Computed values

GGA-PBE run on Bi₂NaRbO₄ (C2) finished: enthalpy of formation = -1.34 eV per atom
GGA-PBE run on Hf₃Si₃N₈ (R3̄m) (remark: doubtful: it includes the strain energy of another functional's geometry) finished: enthalpy of formation = -1.11 eV per atom
GGA-PBEsol run on TiHfS₄ (I4̄m2) (remark: doubtful: it includes the strain energy of another functional's geometry) finished: enthalpy of formation = -1.31 eV per atom
revPBE run on HfO₂ (P3₁21) (remark: doubtful: it includes the strain energy of another functional's geometry) finished: enthalpy of formation = -3.18 eV per atom; vs lab value: HfO2 (P21/c): formation enthalpy -1145 kJ/mol (298 K, Barin thermochemical tables)
PET-OMAD-S (machine-learned potential) run on NbVN2 (Pmm2) finished: enthalpy of formation = -1.31 eV per atom
MACE-MPA-0 (machine-learned potential) run on CdCaAsI (Pmm2) finished: enthalpy of formation = -0.78 eV per atom
GGA-PBEsol run on Co₆TiMgC₂ (P4/mmm) finished: enthalpy of formation = -0.22 eV per atom
DFT-LDA run on TaTiBa₂O₆ (P4/mmm) finished: enthalpy of formation = -3.68 eV per atom